Simulation summary

Formula & Space group & Case & Theory & Remark & Result & measured \\
\hline
NiCo₂Se₄ & Fd3̄m & keeping the NiCo₂S₄ lattice & r2SCAN & - & avg. NN distance rNN 2.167 Å; ⟨d⟩ from the Se site to its 4 NNs 2.226 Å & - \\
W₂PtNi & Pmmm & (001) in-plane biaxial strain of +0.5% & PBEsol & - & density of states N(E) averaged over approximately EF ± 0.2 eV 0.795 states/eV per atom; average Fermi velocity 3.569 10⁵ m/s; E_strained − E_unstrained 1.374 meV/atom; average in-plane stress (tensile positive) 3.142 GPa & - \\
ordered WSe₀.₅Te₁.₅ & P3m1 & external pressure of 6 GPa & rev-vdW-DF2 & - & volume per atom 22.5 Å3/atom & - \\
KBe₂BO₃F₂ & R3̄c & - & PBEsol & - & E_f -2.89 eV/atom & - \\
Ag6Cl5I & Cmmm & - & PET-OMAD-S (machine-learned potential) & - & E_f -0.38 eV/atom & - \\
Pb2SiGe3 & Cm & +2.4% uniaxial strain along [001] & LDA & - & density of states N(E) averaged over approximately EF ± 0.2 eV 0.071 states/eV per atom; E_strained − E_unstrained 3.224 meV/atom; axial stress under uniaxial loading (tensile positive) 1.638 GPa & - \\
AgInCr₄Se₈ & F4̄3m & (111) in-plane biaxial strain of -0.75% & PBEsol & - & calculated band-gap energy 0.00 eV & - \\
rutile GeO₂ & - & - & LDA & without LO-TO splitting & highest-frequency Γ mode without LO–TO splitting 837 cm^-1 & highest zone-centre phonon = 870 cm⁻¹ (rutile, B2g Raman) \\
Al2PAs & R3m & +3% uniaxial strain along [0001], other dimensions held & GW (G0W0@PBE) & - & calculated band-gap energy 1.97 eV & - \\
ordered W₀.₆Mo₀.₄ & Fmmm & (100) in-plane biaxial strain of -3.6% & PBE & - & density of states N(E) averaged over approximately EF ± 0.2 eV 0.533 states/eV per atom; E_strained − E_unstrained 76.81 meV/atom; average in-plane stress (tensile positive) -21.68 GPa & - \\
TaMo₃N₄ & R3̄m & external pressure of 12 GPa & r2SCAN & - & density of states N(E) averaged over approximately EF ± 0.2 eV 0.596 states/eV per atom & - \\
TiInN₂ & C2/m & under uniaxial strain of -0.5% in the [010] direction & PBEsol & - & calculated band-gap energy 0.00 eV & - \\
SnPTe₃ & P2₁/c & - & MACE-MPA-0 (machine-learned potential) & without LO-TO splitting & highest-frequency Γ mode without LO–TO splitting 371 cm^-1 & - \\
1T-SnSe2 & P-3m1 & - & GW (G0W0@LDA) & - & calculated band-gap energy 0.73 eV & band gap = 1.0 eV \\
Na₂Si₂O₅ & Ccc2 & - & r2SCAN & - & volume per atom 13.7 Å3/atom & Na2Si2O5 (P21/c): volume = 13.09 Å³/atom (diffraction) \\
ordered Mg₀.₇₅Zn₀.₂₅O & Pmmm & under uniaxial strain of -3% in the [100] direction & rigid-ion Morse (force field) & - & volume per atom 9.3 Å3/atom & - \\
CoPt₂NiSi₄ & Pm & - & MS2 & - & density of states N(E) averaged over approximately EF ± 0.2 eV 0.288 states/eV per atom & - \\
HgGaSn₂O₆ & R3 & - & PBE+U & - & calculated band-gap energy 0.00 eV & - \\
AgAuSn₈ & C222 & - & PET-OMat-S (machine-learned potential) & - & bulk modulus B0 49 GPa & - \\
AlBP₂ & P6̄m2 & - & rev-vdW-DF2 & doubtful: the gap is so narrow that the bands may be crossed or inverted & calculated band-gap energy 0.05 eV & - \\
cubic Na₂WO₄ & - & - & PBEsol & without LO-TO splitting & highest-frequency Γ mode without LO–TO splitting 927 cm^-1 & highest zone-centre phonon = 930 cm⁻¹ (cubic spinel, ceramic, Raman spectroscopy) \\
CaCd2Sb2 & P-3m1 & - & PBEsol & - & a 4.639 Å; lattice constant c 7.489 Å; calculated density 6.048 g/cm3; avg. NN distance rNN 2.931 Å & a = 4.649, c = 7.597 Å (diffraction) \\
SiO₂ & P6₃22 & - & PBEsol & - & calculated smallest valence-to-conduction band gap at the same k-point 5.528 eV & SiO2 (P42/mnm): optical gap = 8.75 eV (single crystal, 290 K, optical absorption threshold) \\
Cu₆AlGe & Pmm2 & (100) in-plane biaxial strain of +1% & SevenNet-l3i5 (machine-learned potential) & - & volume per atom 12.7 Å3/atom & - \\